Calculated properties

Task: estimate the DFT-PBEsol result for α-quartz SiO2 (under biaxial strain of -0.8% in the (0001) plane).
Answer: volume 12 Å³/atom
In experiments on unstrained SiO2 (P3221), the volume is 12.54 Å³/atom (diffraction).

Q: What does rigid-ion Morse (force field) give for orthorhombic GeSi2O6 in C222, orthorhombic (under biaxial strain of +1% in the (010) plane)?
A: The volume is 15 Å³/atom.

Task: estimate the PET-OMAD-S+D3(BJ) (machine-learned potential) result for Zr3N2O3 in Cmc21 (-1.5% biaxial strain in the (001) plane).
Answer: volume 14 Å³/atom

Q: What does DFT-PBEsol give for tetragonal Cs2HgF4 in I4/mmm, tetragonal (P = 2 GPa)?
A: The volume is 21 Å³/atom.

Q: What does PET-OMat-S (machine-learned potential) give for cubic Hf3N4 in I-43d, cubic?
A: The volume is 11 Å³/atom.
In the lab, it shows a volume of 10.75 Å³/atom (diffraction).

Q: What does DFT-PBE give for orthorhombic HgZn4Se4Te in Imm2, orthorhombic?
A: The volume is 26 Å³/atom.

Q: What does DFT-PBEsol give for rhombohedral Ca3La3CdPb in R-3m, rhombohedral?
A: The volume is 31 Å³/atom.

Task: estimate the PET-MAD-S 1.6 (machine-learned potential) result for ScVSi2 in Pmc21 (+4.5% uniaxial strain along [001]).
Answer: volume 16 Å³/atom

Task: estimate the optB88-vdW result for rhombohedral Li2NbBiO6 in R3, rhombohedral.
Answer: volume 12 Å³/atom

Q: What does PET-MAD-S 1.6 (machine-learned potential) give for cubic CsW2C6 in Fd-3m, cubic?
A: The volume is 21 Å³/atom.

Task: estimate the PBEsol+D3(BJ) result for InSbSe2Te in R3m.
Answer: volume 26 Å³/atom

Q: What does GFN1-xTB (tight binding) give for In3GaN4 in P3m1?
A: The volume is 16 Å³/atom.